DFT-r2SCAN run on La3B2N4 (Immm), (011) surface, ending in N over La finished: E_vac − EF = 3.1 eV
r2SCAN with HSE06 band edges run on wurtzstannite Cu2HgGeS4, interstitial H atom (H_i) finished: transition level (+1/−1) above Ev = 1.01 eV, transition level (+1/−1) below Ec = 0.18 eV
DFT-HSE06 run on HfZrO4 (Pc), La on Hf's site next to Si on Hf's site, an ordered alloy (remark: some electrons of La_Hf–Si_Hf(-3) may be the host's own) finished: metastable triple acceptor level (−2/−3) above Ev = 5.10 eV, metastable triple acceptor level (−2/−3) below Ec = 0.49 eV
DFT-HSE06 run on Bi2In4S9 (P21/m), (100) surface, ending in BiS3 over BiIn, from the bulk band edges finished: electron affinity χ = 4.6 eV
DFT-r2SCAN run on SrGd2O4 (No. 62) finished: mean atomic volume = 15 Å3/atom; vs experiment: volume 15.12 Å³/atom (diffraction)
r2SCAN with HSE06 band edges run on B2CS (No. 122), S monovacancy (VS), under the most favorable growth conditions for the defect (remark: further charges may be stable) finished: ΔHf (EF = E_VBM + Eg/2) = 2.74 eV
DFT-r2SCAN run on AgAl0.375Ga0.625Se2 (No. 122), random solid solution finished: formation energy from the elements = -0.6 eV atom⁻¹
DFT-r2SCAN run on TiP2 (Pnma), (001) surface, ending in P over P finished: E_vac − EF = 5.5 eV